Computed values

IrMnTe4 (space group #10) by r2SCAN (remark: the magnetic order is undecided) → net magnetic moment μ 0.6 μB per atom
Y2AgSi3 (space group P6/mmm) by r2SCAN → formation energy -0.7 eV per atom
MoTaZr2Ba24O32 (space group #123) by r2SCAN → mean atomic volume 21 Å^3/atom
TlAsO2 (space group #14) by r2SCAN+rVV10 → D_calc 7.23 g/cm^3, atomisation energy per atom 3.95 eV per atom
Sc2CuTlS4 (space group #10) by r2SCAN+rVV10 → computed smallest direct band-gap energy Eg,dir 1.10 eV
Sn2GeO6 (121) surface (space group #60) by r2SCAN+rVV10 → γ_surf 1.7 J/m²
VBeLiO4 (space group #82) by r2SCAN → D_calc 2.82 g/cm^3, ΔE vs. competing phases 25 meV per atom, atomisation energy per atom 5.70 eV per atom
Cr4AlCuTe8 (space group #216) by r2SCAN (remark: the magnetic order is undecided) → largest local moment 3.16 μ_B, μ0M 0.00 T, ferromagnetic stabilization energy relative to the lowest competing magnetic order -1 meV per magnetic atom
FeCoAs4 (space group P2/m) by r2SCAN → compression modulus 135 GPa
ScAlO3 perovskite (space group Pnma) by TASK → computed band gap 5.8 eV
BaSr16Zn7W8O48 (space group P-1), (011) surface by r2SCAN → γ_surf 0.9 J/m²
LiRh7O12 (space group R3), (10-14) surface by r2SCAN → γ_surf 1.5 J/m²
Cu4ScY (211) surface (space group #216) by r2SCAN → γ_surf 1.4 J/m²
Al2PdHf3 (space group #227) by r2SCAN (remark: the magnetic order is undecided) → net magnetic moment μ 0.2 μB per atom
PdW2Ta (001) surface (space group #131) by r2SCAN → γ_surf 2.7 J/m²
full-Heusler MnPd2Sb by r2SCAN → largest local moment 4.27 μ_B, μ0M 0.78 T, absolute DOS spin polarization at EF 9 %, ferromagnetic stabilization energy relative to the lowest competing magnetic order 24 meV per magnetic atom [expt.: ordered moment 4.4 μB (for Mn, magnetic and neutron diffraction study), saturation moment per atom 1.1 μB (L2_1 Heusler)]